Simulation summary

Calculations on TaMo4S6Se4 (space group P3m1) with vdW-DF-cx yield a density of states within about 0.4 eV of the Fermi energy of 0.500 states/eV per atom. With HSE06 hybrid DFT, we obtain for RbAlBiH (space group R3m) (remark: doubtful) a reciprocal of the direction-averaged inverse hole effective mass of 0.155 m_0. With PBEsol+D3, we obtain for wurtzite AlAs (space group P63mc) (-1% uniaxial strain along [0001]) a reciprocal of the direction-averaged inverse hole effective mass of 0.268 m_0, an energy difference ΔE with respect to the unstrained lattice of 0.939 meV/atom and an axial stress under uniaxial loading (tensile positive) of -1.429 GPa. With TPSS, we obtain for Mg4Ag3 (space group I4/mmm) (remark: doubtful: it includes the strain energy of another functional's geometry) a formation energy per atom of -0.19 eV atom⁻¹. With rVV10+SOC, we obtain for HfMo2 (space group Fd-3m) a density of states within about 0.2 eV of the Fermi energy of 0.546 states/eV per atom. With r2SCAN meta-GGA, we obtain for Mg3Pb4S3Se4 (space group R3m) (+2.25% shear strain between [11-20] and [0001]) a mean nearest-neighbour (NN) spacing of 2.820 Å, a shortest S–X distance (X in the first shell) of 2.650 Å and a largest S–ligand distance in the first coordination shell of 3.043 Å. Calculations on CaAlCl6 (space group Fm-3m) with r2SCAN meta-GGA yield a cell volume per atom of 31.4 Å3/atom. As measured, Te2I (phase not stated) has a band gap of 0.69 eV (single crystal, thermal gap from conductivity, electrical conductivity vs temperature). Calculations on Te2I (space group C2/m) with HSE06+D3(BJ) yield a calculated E_g of 0.75 eV. With r2SCAN+D3(BJ)-ATM, we obtain for C10H8Cl2AgI2N2 (space group P-1) (remark: doubtful: a missing or small moment may come from starting with too little spin, or none) a density of states within about 0.4 eV of the Fermi energy of 0.110 states/eV per atom. Calculations on GeP2O6F2 (space group P-3) with DD-r2SCANH yield a calculated E_g of 10.02 eV. With GW (G0W0@PBE), we obtain for C4Cl4S3 (space group P-1) (at 2 GPa) a calculated E_g of 3.93 eV. With GFN1-xTB (tight binding), we obtain for WRh7 (space group Fm-3m) a lowest Γ-point phonon frequency excluding acoustic modes (imaginary reported as negative) of 92.81 1/cm. With SevenNet-0 (machine-learned potential), we obtain for Pb2FeTaO6 (space group P4/mmm) (-2.4% biaxial strain in the (110) plane) (remark: not the ground state) an energy difference ΔE with respect to the unstrained lattice of 12.10 meV/atom and a mean in-plane stress σ_∥ (positive = tensile) of -6.378 GPa. With r2SCAN meta-GGA, we obtain for In4Ga3P5Bi2 (space group R3m) a cell volume per atom of 21.8 Å3/atom. With GGA-PBEsol, we obtain for AgCd2AlTe4 (space group I-42m) an elastic stiffness c33 of 57.02 GPa, an elastic stiffness c44 of 21.40 GPa, a Poisson's ratio (Voigt–Reuss–Hill average) of 0.346, a polycrystalline longitudinal sound velocity of 3.424 km s⁻¹, a transverse sound velocity v_t of the polycrystalline aggregate of 1.661 km s⁻¹ and a Debye characteristic temperature from elastic data of 175.0 K. With DFT-LDA, we obtain for WPt5 (space group P4/mmm) (at 4 GPa) a density of states within about 0.2 eV of the Fermi energy of 1.197 states/eV per atom. Calculations on FeCo2PtN (space group P4/mmm) (+2% biaxial strain in the (001) plane) with HSE12 yield a magnetic moment per atom of 1.47 μB/atom. With r2SCAN+SOC, we obtain for La4Zn2Al (space group R-3m) a cell volume per atom of 28.9 Å3/atom. Calculations on alpha-CO (space group P2_13) (at 1.5 GPa) with rev-vdW-DF2 yield a cell volume per atom of 17.0 Å3/atom. When C2N2S2Se (Pnma) at ambient pressure is measured, the volume is 20.39 Å³/atom (diffraction). With r2SCAN+D3(BJ), we obtain for C2N2S2Se (space group Pnma) (at 1 GPa) a cell volume per atom of 18.0 Å3/atom. Calculations on Cr2TaNbC4 (space group R-3m) (R-3m order with 20% unlike pairs) with PBEsol+DMFT yield a calculated E_g of 0.00 eV. Calculations on Ti6CoS2 (space group P-62m) (+5.4% shear strain between [0001] and [1-100]) with vdW-DF-C09 yield a density of states within about 0.2 eV of the Fermi energy of 0.703 states/eV per atom. Calculations on TiCo2IrSi5 (space group P3m1) with optB88-vdW yield a cell volume per atom of 14.3 Å3/atom. Calculations on PbLaPSe (space group R3m) with r2SCAN meta-GGA yield a conduction-band effective mass of 0.61 m_0.